DFT results

formula	space group	case	functional	enthalpy of formation [eV per atom]	lab value
Ca15PdS16	Im-3m	-	r²SCAN	-2.28	-
ScIn3	I4/mmm	-	r2SCAN+rVV10	-0.38	-
La3TlO	Pm-3m	-	r2SCAN+rVV10	-1.57	-
Zn₁₆NS₁₅	No. 217	spin-restricted	r²SCAN	-0.87	-
AlB2-type titanium diboride	No. 191	-	r2SCAN+rVV10	-1.14	formation enthalpy = -314.9 kJ/mol (298 K, phase equilibria)
HfCu2Zn	Fm-3m	-	r2SCAN+rVV10	-0.22	-
Ga₂₇As₂₆N	No. 216	-	r²SCAN	-0.43	-
AlSc₃O	No. 221	-	r2SCAN+rVV10	-1.59	-
copper	No. 225	-	r²SCAN	0.00	-
OsSc₂Li	No. 225	-	r²SCAN	-0.32	-